Calculated properties

## PtTiSi (No. 189)
r2SCAN+rVV10 results
atomic volume: 14.7 Å³ per atom

## AlCu2Pt3 (No. 65)
r²SCAN results
elastic Debye temperature θD: 303.2 K

## CsPbCO3H (P-6m2), at 3 GPa
GGA-PBEsol results
CBM effective mass: 0.14 m0

## Al2Ru (No. 63)
vdW-DF2 results
bulk modulus: 142 GPa

## yttrium disilicate (No. 11), strained +4.5% in shear between [001] and [010]
r²SCAN results
CBM effective mass: 0.49 m0

## Ag6AlGa3 (Cm)
GGA-PBEsol results
remark: doubtful
DOS within ~0.2 eV of EF: 0.334 states/eV per atom

## Sc6RuSe2 (P-62m)
OFR2 results
DOS within ~0.2 eV of EF: 0.961 states/eV per atom

## IrMnO4 (No. 12)
DFT-LDA results
remark: doubtful: it includes the strain energy of another functional's geometry
energy per atom referenced to the P21 structure: -0.43 meV atom⁻¹

## Pt2Zr3Si4 (No. 12)
revTPSS results
DOS within ~0.2 eV of EF: 0.293 states/eV per atom

## FeV3 (No. 223)
HSE results
atomic volume: 12.0 Å³ per atom

## Ni5Fe2Mo (No. 139)
rev-vdW-DF2 results
remark: doubtful
magnetic moment: 0.68 μB/atom

## CuNa5N2 (No. 139), under uniaxial strain of +0.5% in the [001] direction
WC results
DOS within ~0.2 eV of EF: 0.423 states/eV per atom
ΔE vs. the undeformed cell: 0.205 meV atom⁻¹
tension-positive uniaxial stress: 0.556 GPa

## C9H10N2 (No. 4)
HISS results
CBM effective mass: 1.21 m0

## Cu2MgGeTe4 (No. 25)
r²SCAN results
DOS within ~0.4 eV of EF: 0.209 states/eV per atom
relative energy vs. I-42m ordering: 23.95 meV atom⁻¹

## AlCd2CuTe4 (No. 121)
HSE results
theoretical energy gap: 1.79 eV

## B6As5Sb (No. 8), (001)-plane biaxial strain: +1%
CHGNet 0.3.0 (machine-learned potential) results
ΔE vs. the undeformed cell: 1.201 meV atom⁻¹
mean in-plane stress (negative in compression): 1.325 GPa

## AlBN2 (No. 115), +3% biaxial strain parallel to (110), zero out-of-plane strain
WC results
directional harmonic mean hole mass ⟨1/mh*⟩⁻¹: 0.827 m0

## chromium(II) sulfide (No. 194)
DFT-LDA results
atomic volume: 12.2 Å³ per atom
experiment: volume 14.81 Å³/atom (diffraction)

## L12 Co3Ti (No. 221)
GGA-PBEsol results
lattice parameter along the a axis: 3.546 Å
D_calc: 8.364 g/cm³
mean nearest-neighbor separation: 2.508 Å
min. Ti–1NN distance: 2.508 Å
first-shell Ti bond distance (max.): 2.508 Å
experiment: a = 3.614 Å (diffraction)

## Sn2C9Si5 (No. 160)
PET-OMat-S (machine-learned potential) results
c44: 87.08 GPa
Poisson's ratio (Hill): 0.305
vL (polycrystal): 7.493 km/s
vt (polycrystal): 3.971 km/s
elastic Debye temperature θD: 583.5 K

## MnCu14Al (P4/mmm)
GGA-PBEsol results
bulk modulus: 159 GPa

## Ga2AuAgSe4 (No. 82)
GGA-PBEsol results
ΔEf: -0.35 eV atom⁻¹

## HfCu2Sr2Se5 (No. 12)
GGA-PBEsol results
ΔEf: -1.27 eV atom⁻¹

## TiGeO4 (No. 119), at the lattice parameters of TiVO4
DFT-LDA results
theoretical energy gap: 2.31 eV